| compound | symmetry | system | method | remark | result | measured |
|---|---|---|---|---|---|---|
| Ba5 Co5 O14 | #164 | - | r2SCAN+rVV10 | - | largest local spin magnetic moment μ_spin 2.894 μB | - |
| Fe2Nb2O7 | C2/m | (010) surface, 8.1 Å film | MVS | - | largest local spin magnetic moment μ_spin 3.639 μB | - |
| F2 Fe1 | #12 | (110) face, thickness t = 9.2 Å | HISS | not the ground state | largest local spin magnetic moment μ_spin 3.613 μB | - |
| cubic Cu3N | - | Cr replacing Cu, with 8.33% chromium | r2SCAN | doubtful: differences from other cells or methods may come from unequal k-meshes, smearings or other settings | largest local spin magnetic moment μ_spin 3.360 μB | - |
| CoC4N2H4Cl2 | #65 | freestanding sheet, 2 monolayers | EV93 | - | largest local spin magnetic moment μ_spin 2.565 μB | - |
| Np1 O5 Se1 | - | freestanding sheet | SOGGA | - | largest local spin magnetic moment μ_spin 1.096 μB | - |
| Al1 Co1 Pt1 Ti1 | #160 | - | r2SCAN-L | - | largest local spin magnetic moment μ_spin 1.473 μB | - |
| Mg1 O6 V2 Zn1 | #38 | - | TM | - | largest local spin magnetic moment μ_spin 0.995 μB; alloy formation enthalpy from the Cmcm parent compounds MgVO3 and ZnVO3 -0.428 meV per atom | - |
| Am1 Cl3 | #176 | - | HSE06+SOC | - | largest local spin magnetic moment μ_spin 5.301 μB; largest absolute orbital contribution to an atom's magnetic moment 2.511 μB | - |
| Br2 Cl4 K2 Mo1 | #12 | - | HISS | - | largest local spin magnetic moment μ_spin 1.550 μB | - |
| Re1 S4 Se4 W3 | #25 | - | HISS | - | largest local spin magnetic moment μ_spin 0.625 μB | - |
| Cl6 Fe1 Rb1 Sc1 | #149 | - | vdW-DF | doubtful: it relaxed to a cell whose proportions differ from the given one's by over 8% | largest local spin magnetic moment μ_spin 3.607 μB | - |
| Ca1 Cs2 Se2 | #15 | As replacing Se, on 1 of 12 sublattice sites | r2SCAN | doubtful: two programs disagree under PBEsol | largest local spin magnetic moment μ_spin 0.558 μB | - |
| BaFe2P2O8 | R-3 | - | PBEsol | - | largest local spin magnetic moment μ_spin 3.392 μB | ordered moment = 5 μB (for Fe, powder neutron diffraction) |
| Cu2 Ge1 O4 | #15 | - | SCAN+rVV10 | - | largest local spin magnetic moment μ_spin 0.690 μB | Cu2 Ge1 O4 (I41/amd): ordered moment = 0.89 μB (for Cu, 2 K, neutron powder diffraction) |
| Mo1 O6 Sn2 | #136 | (001) face, thickness t = 4.9 Å | HISS | - | largest local spin magnetic moment μ_spin 0.162 μB | - |
| LiTl2FeF6 | Fm-3m | neutral Tl vacancy, 40-atom cell | LDA | - | largest local spin magnetic moment μ_spin 3.883 μB | - |
| EuH2 | Pnma | (010) surface, 3.6 Å film | HSE06 | - | largest local spin magnetic moment μ_spin 6.719 μB | - |
| Ba1 Cr1 Cu1 Te3 | #11 | - | r2SCAN | - | largest local spin magnetic moment μ_spin 3.362 μB | - |
| Co1 Cu1 La2 O6 | #148 | (11-20) face, thickness t = 10.9 Å | r2SCAN+rVV10 | doubtful | largest local spin magnetic moment μ_spin 2.188 μB | - |
| Ba3 Fe2 O9 Zr1 | #164 | K replacing Ba (site 2 of 2), on 1 of 9 sublattice sites | r2SCAN | doubtful: the cells may differ in a second way, such as a distortion that only some of them made, so their differences needn't come from the stated change | largest local spin magnetic moment μ_spin 3.788 μB | - |
| Cl2 Mn1 O2 Sn2 | #12 | freestanding sheet, 1L | HSEsol | not the ground state | largest local spin magnetic moment μ_spin 4.341 μB | - |
| Cu1 F5 Fr2 | #123 | - | HSE06 | doubtful: a reported test of magnetic order or of stability may not show what is said of it | largest local spin magnetic moment μ_spin 1.235 μB | - |
| B3 Ca4 O10 Pr1 | #8 | - | mBEEF | - | largest local spin magnetic moment μ_spin 1.907 μB | - |
| WVS3Se | Imm2 | - | HSE06+D3(BJ) | - | largest local spin magnetic moment μ_spin 1.168 μB | - |
| Br6 Cs1 Mn1 Sc1 | #149 | (11-20) face, thickness t = 13.6 Å | HSE06 | - | largest local spin magnetic moment μ_spin 4.669 μB | - |
| tavorite-type FeSO4F | #15 | - | LDA+U | not the ground state | largest local spin magnetic moment μ_spin 4.198 μB | ordered moment = 4.32 μB (for Fe, at 2 K, by neutron diffraction) |
| SrNiF4 | - | (010) film, about 7 Å thick (on the ordered crystal's own axes), with Cl for the outermost F | vdW-DF-cx | - | largest local spin magnetic moment μ_spin 1.625 μB | - |
| Al2 Cl8 V1 | #15 | - | BEEF-vdW | - | largest local spin magnetic moment μ_spin 2.643 μB | - |
| Br5 Cs2 Mo1 O1 | #107 | (100) face, thickness t = 3.7 Å | LDA | - | largest local spin magnetic moment μ_spin 0.798 μB | - |
| åkermanite-type Sr2CuSi2O7 | - | - | r2SCAN | - | largest local spin magnetic moment μ_spin 0.708 μB | - |
| Rb3CrH6 | Fm-3m | - | AM05 | - | largest local spin magnetic moment μ_spin 2.953 μB | - |